Simulation summary

* HfZrMoZn(110) slab (space group P4mm), 11.9 Å thick film: DFT-HSE06 work function 4.3 eV
* Pt2NiCu3 (space group C2/m), (100) surface, 15.6 Å film: DFT-HSE06 work function 4.7 eV
* Ru<sub>4</sub>RhAl<sub>5</sub>, (110)-oriented film, t<sub>film</sub> ≈ 9 Å, surface ∥ parent {310}_cubic, outermost Al → Ga: vdW-DF3-opt1 work function 4.5 eV
* LaCu<sub>2</sub>GaSn(100) slab (space group P4/nmm), 10.9 Å thick film: DFT-r2SCAN (remark: doubtful: the cells may differ in a second way, such as a distortion that only some of them made, so their differences needn't come from the stated change) work function 4.0 eV
* WRhPtNi (space group I-4m2), (100) surface, 3.8 Å film: DFT-r2SCAN work function 5.2 eV
* Al(110) slab (space group I4/mmm), 22.0 Å thick film: optB86b-vdW work function 4.4 eV; vs experiment: Al (fcc, Fm-3m): work function 4.3 eV ((110) face, ultraviolet photoemission)
* YNiZn<sub>3</sub>(010) slab (space group P2<sub>1</sub>/m), 6.0 Å thick film: DFT (LDA) work function 3.9 eV
* Ti5In, (010) film, about 12 Å thick, with Nb for the outermost Ti: HSE12 work function 4.8 eV
* ScTiIr(001) slab (space group Pnma), 7.7 Å thick film: DFT-PBEsol work function 3.3 eV
* hcp Ca (space group P63/mmc), (0001) surface, 16.0 Å film: DFT-PBEsol work function 3.1 eV; vs experiment: Ca (Fm-3m): work function 2.87 eV
* Sr<sub>2</sub>IrN<sub>2</sub>(001) slab (space group I4/mmm), 6.2 Å thick film: DFT-r2SCAN work function 1.4 eV
* SrMg5In6, (010) film, about 7 Å thick ({110} on the underlying tetragonal axes): DFT-PBEsol work function 3.9 eV
* Hf<sub>2</sub>TlC MAX phase(10-10) slab, 5.7 Å thick film: DFT-r2SCAN work function 3.9 eV
* ZrNb2Mo2, (001) film, about 9 Å thick (on the ordered crystal's own axes), with Ta for the outermost Mo: DFT-HSE06 work function 4.8 eV
* HfTi3C2As2 (space group P3m1), (11-20) surface, 4.8 Å film: DFT-HSE06 work function 4.0 eV
* MgSc2Hf (space group P4/mmm), (110) surface, 9.0 Å film: DFT-r2SCAN work function 3.4 eV